{"formula": "ordered Zr0.5Ti0.5O2", "sg": "P21212, no. 18", "xc": "r2SCAN", "theoretical Eg (direct) [eV]": 3.16, "experiment": "Zr0.5Ti0.5O2 (alloy, Pbcn): band gap = 3.65 eV (diffuse reflectance at room temperature)"}
{"formula": "Pd8Sn2B", "sg": "Immm", "xc": "r2SCAN", "total DOS at the Fermi energy calculated with SOC [per eV per atom]": 0.36}
{"formula": "VPt9Ga2", "sg": "P4/mmm, no. 123", "xc": "r2SCAN", "V-site Vzz [×10²¹ V/m²]": -2.76, "η of the EFG at V": 0.00, "V NQCC (absolute value) [MHz]": 3.48, "highest V NQR frequency [MHz]": 0.745, "Ga-site Vzz [×10²¹ V/m²]": 0.34, "η of the EFG at Ga": 0.00}
{"formula": "Au4Zn5Al", "sg": "C2/m, no. 12", "xc": "r2SCAN", "elastic shear modulus [GPa]": 17.8, "E-modulus [GPa]": 50.9, "transverse contraction ratio": 0.43, "crystal density [g cm⁻³]": 12.2, "bulk modulus B [GPa]": 121, "universal anisotropy index A^U": 10}